Co2Rh3Ru (space group C2/m, no. 12) / PBE / net magnetization: 0.48 μB per atom
Al8Fe4Y (space group I4/mmm, no. 139), +1.6% (001) biaxial strain, out-of-plane dimension fixed / PBEsol / DOS near EF (about ±0.4 eV): 0.574 states/eV per atom / spin polarization near EF: -30.74 % / maximum local spin moment: 1.455 Bohr magnetons / average in-plane stress (tensile positive): 4.934 GPa
Er6Co2In (space group Immm) / PBE / ΔEf: -0.29 eV per atom
C2Si (space group P3m1, no. 156), -3.6% biaxial strain parallel to (0001) / CHGNet 0.3.0 (machine-learned potential) (remark: without LO-TO splitting) / highest-frequency Γ mode without LO–TO splitting: 956 cm-1
Pt3TeSSe4, nanosheet, uniaxial Δa/a0 = +1.6% at fixed transverse dimensions, with a the shortest lattice vector / PBEsol / energy relative to the unstrained structure: 2.254 meV per atom / σ2D (uniaxial, tensile positive): 1.165 N/m
Cr2MgO4 (space group Cmc2_1, no. 36), uniaxial strain ∥ [001]: +1% / vdW-DF-C09 / calculated electronic band gap: 1.39 eV; vs lab value: Cr2MgO4 (Fd-3m): band gap 3.47 eV (nanostructure, UV-vis absorbance)
Ag3Sb (space group Pmm2, no. 25), uniaxial strain ∥ [100]: +0.8% / PBEsol / DOS near EF (about ±0.2 eV): 0.275 states/eV per atom / ⟨vF⟩: 9.261 10⁵ m/s / energy relative to the unstrained structure: 0.278 meV per atom / uniaxial tensile stress (negative in compression): 0.514 GPa
As (space group Pm-3m, no. 221) / PET-OMAD-S (machine-learned potential) / isotropic aggregate VP: 4.716 km/s / polycrystalline shear wave velocity: 2.645 km/s / Debye temperature from elastic wave velocities: 325.3 K; vs lab value: As (rhombohedral, R-3m): Debye temperature 285 K (mean value)
WMo (space group Cmmm), +3% shear strain between [100] and [001] / PBEsol / DOS near EF (about ±0.2 eV): 0.542 states/eV per atom / energy relative to the unstrained structure: 5.684 meV per atom / τ_shear: 3.916 GPa
ZnMnTe2 (space group R-3m, no. 166) / WC / DOS near EF (about ±0.2 eV): 0.500 states/eV per atom / ⟨vF⟩: 4.926 10⁵ m/s / spin polarization near EF: -3.83 % / maximum local spin moment: 3.492 Bohr magnetons
HfGeSi2O8 (space group I-4m2, no. 119), -2% biaxial strain parallel to (001) / PBEsol (remark: doubtful) / energy relative to the unstrained structure: 9.911 meV per atom
Fe3Ni2Pt (space group P3m1, no. 156) / PBEsol / net magnetization: 1.62 μB per atom
TaMoRhCo (space group Pmmm), at 7.5 GPa / r2SCAN / calculated electronic band gap: 0.00 eV
GdNaCl4 (space group P-1, no. 2) / PBE+U / maximum local spin moment: 6.850 Bohr magnetons
Hf2CaBaO6 (space group Pmm2, no. 25), 2 GPa / PET-OMat-S+D3(BJ) (machine-learned potential) / volume per atom: 14.0 Å³/atom
TiZn2GeO6 (space group R3, no. 146) / PBE / average electron effective mass: 0.91 m0